Computed values

MACE-MPA-0 (machine-learned potential) run on Ni₃PdFe₂Ru₂ (space group P4mm, no. 99) finished: bulk modulus = 208 GPa
MACE-MPA-0 (machine-learned potential) run on WRu₂Zr₃Si₃ (space group Amm2, no. 38) finished: atomic volume = 16.3 Å^3/atom
PBEsol run on α-cristobalite SiO2 (space group P43212) finished: calculated lowest direct band-gap energy E_dir = 5.571 eV [experimental value: SiO2 (P42/mnm): optical gap = 8.75 eV (single crystal, 290 K, optical absorption threshold)]
SCAN run on In2Ga2AlAs5 (space group Cm), (010) surface, 4.1 Å film finished: electron affinity χ = 3.66 eV
HSE06@PBE run on ZnSiN₂ (space group R3m, no. 160), (112̄0) surface, 9.2 Å film finished: VBM depth below vacuum = 6.39 eV
MACE-MPA-0 (machine-learned potential) run on wurtzite CdTe (space group P6₃mc, no. 186), point defect Cdᵢ⁰, 36-atom cell, Cd-rich finished: formation energy = 1.26 eV
PBEsol run on rock-salt LaAs (space group Fm-3m), (001) surface, 9.2 Å film finished: surface energy σ = 0.65 J/m2
PBE run on In (space group Im-3m), (001) surface, 17.1 Å film finished: surface energy σ = 0.37 J/m2 [experimental value: In (I4/mmm): mean surface energy = 0.674 J/m² (high temperature, near melting point)]
LDA run on Janus SnSSe (space group P3m1, no. 156) finished: calculated lowest direct band-gap energy E_dir = 1.007 eV
rev-vdW-DF2 run on Hf2ZrSe5Te (space group P3m1), Bi substituting for Te, 1 in 4 finished: electronic density of states near the Fermi level (within about 0.4 eV) = 0.200 states/eV per atom
r2SCAN run on NbN (space group I4₁md, no. 109), (110) surface, 9.3 Å film finished: average nearest-neighbor distance = 2.149 Å, separation of the film's two opposite outermost atomic planes = 8.080 Å, separation of the closest pair of atoms = 2.111 Å
MS2 run on GeH (space group P-3m1), sheet, 1 layer finished: hole eff. mass (directional harmonic avg.) = 0.130 mₑ
r2SCAN run on In3NP2 (space group P3m1), (11-20) surface, 7.9 Å film finished: surface energy σ = 0.55 J/m2
PBEsol run on AlMgSi₄ (space group P2/m, no. 10) (remark: doubtful) finished: electronic density of states near the Fermi level (within about 0.4 eV) = 0.243 states/eV per atom, ΔE_mix vs. R3̄m MgSi₂ and R3̄m AlSi₂ = 11.62 meV atom⁻¹
r2SCAN+rVV10 run on GeSb2Te4 (space group R3m), sheet, 2 layers (remark: doubtful) finished: electron affinity χ = 5.37 eV
PBEsol run on Sc2In2AlN5 (space group R3m), neutral H interstitial, 40-atom cell finished: max. displacement of host atoms = 0.352 Å